Rb₂TeO₂F₄ (space group I4/m, #87), neutral vacant Rb site, 36-atom cell
functional: HISS
remark: doubtful: the run may have ended in a false, metastable or unconverged electronic or spin state
calculated widest gap near the Fermi level: 5.633 eV
calculated gap between filled and empty levels: 0.000 eV
largest spin moment on one atom: 0.206 μB

SrGd₂O₄ (space group Fd3̄m, #227)
functional: LC-ωPBE
calculated widest gap near the Fermi level: 10.08 eV
calculated gap between filled and empty levels: 10.08 eV
largest spin moment on one atom: 6.907 μB
expt.: SrGd2O4 (Pnma): ordered moment = 6.8 μB (for Gd, 1.6 K, powder neutron diffraction)

3C-AlN, substitutional Zn on the Al site, 1 in 27
functional: hybrid DFT (HSE06)
calculated widest gap near the Fermi level: 3.725 eV
calculated gap between filled and empty levels: 0.000 eV
net spin moment of the cell: 1 μB
largest spin moment on one atom: 0.136 μB
expt.: undoped AlN (zincblende, F-43m): band gap = 5.34 eV

RbYTl2Cl6 (space group R3), neutral Cu interstitial, 30-atom cell
functional: hybrid DFT (HSE06)
calculated widest gap near the Fermi level: 3.372 eV
calculated gap between filled and empty levels: 0.000 eV